First-principles data

At the AMSET without the carriers' screening of phonons (r2SCAN's bands fitted to HSE06's, with spin-orbit coupling) level, ordered Mg0.25Cd0.25Zn0.5Te in I-4, #82 (temperature: 900, bands: hse06, carriers: electrons, doping: 19) shows a relative contribution of polar optical phonons to electron scattering in the pure crystal at 900 K of 93 %, an intrinsic electron–polar-phonon scattering rate at 900 K of 96.7 per ps, an electron conductivity σn at 900 K (10¹⁹ electrons/cm³, AMSET) of 125 S/cm and a Seebeck coefficient calculated with AMSET at 900 K and an electron concentration of 10¹⁹ cm⁻³ of -201 μV/K.
At the r2SCAN level, the (10-14) surface plane of O3-ScNaO2 in R-3m, #166 shows a surface energy of 0.88 J/m^2.
At the r2SCAN level, GaCd2CuS4 in Cm, #8 shows an E_form of -0.69 eV per atom.
According to HSE06, chalcopyrite BeGeP2 has a calculated direct band gap of 1.92 eV and a calculated fundamental gap including spin–orbit effects of 1.58 eV.
According to r2SCAN+U, YAP (yttrium orthoaluminate) has a bulk modulus B0 of 210 GPa. Experimentally, it has a bulk modulus of 192 GPa.
At the G0W0@HSE06 with spin-orbit coupling level, PtHfCa in P4/nmm, #129 shows a classification margin from one-shot GW of 1.88 eV.
According to isotropic Eliashberg theory in r2SCAN, rock salt scandium monosulfide (spin-orbit: if heavy) has a superconducting critical temperature Tc from the isotropic Eliashberg equations of 8.2 K. Experiment gives ScS (Fm-3m) a superconducting temperature of 4.8 K (by specific heat, on a polycrystal).
According to r2SCAN, La2Ni5B4 in C2/m has a mass density of 7.34 g cm⁻³, an E_hull (compound itself excluded from the hull) of 3 meV per atom, a cohesive energy per atom of 5.56 eV per atom and a total DOS at the Fermi energy of 0.42 per eV per atom.
At the r2SCAN+rVV10 level, the (001) surface of Ca2Au3In5 in Cmc21 shows a surface energy of 1.02 J/m^2.
According to rev-vdW-DF2, SbNS2F6 in C2/m, #12 has an E_form of -1.54 eV per atom.
According to r2SCAN+rVV10, Bi2TiO5 in Cmc21 has an E_form of -2.12 eV per atom.
According to AMSET without the carriers' screening of phonons (r2SCAN's bands fitted to HSE06's, with spin-orbit coupling), MgAg2GeS4 in I-4, #82 has a relative contribution of polar optical phonons to electron scattering in the pure crystal at 600 K of 91 %, a thermoelectric power factor (PF) anisotropy ratio, best/worst axis, with electron doping optimised for the best axis (AMSET, T = 600 K) of 1.0, an AMSET-calculated best-axis power factor (PF) at 600 K, maximized over electron concentration of 4.0 μW/(cm K²), an electron conductivity σn at 600 K (10¹⁹ electrons/cm³, AMSET) of 82 S/cm and a μe (n = 10¹⁹ cm⁻³, 600 K, AMSET) of 51 cm² V⁻¹ s⁻¹.
According to r2SCAN+rVV10, BiCaBa in I4/mmm, #139 has a total magnetic moment per atom of 0.00 Bohr magnetons per atom.
At the r2SCAN+rVV10 level, YSc3S6 in R-3 shows a mass density of 3.07 g cm⁻³, an E_hull (compound itself excluded from the hull) of 121 meV per atom and a cohesive energy per atom of 5.70 eV per atom.
According to r2SCAN, C14 ScFe2 in P63/mmc has a maximum local moment m_max of 2.49 μ_B, a saturation magnetisation μ_0M_s of 0.91 T, a magnitude of the spin polarization at the Fermi level of 50 % and a FM stabilisation energy against the most favourable competing order of 102 meV per magnetic atom. As measured, it has a net moment of 0.773 μB/atom (at 4 K, from magnetisation isotherms, on a powder).
At the r2SCAN level, AgTmTe2 in P3m1, #156 (remark: 4f moments left out) shows a total magnetic moment per atom of 0.00 Bohr magnetons per atom.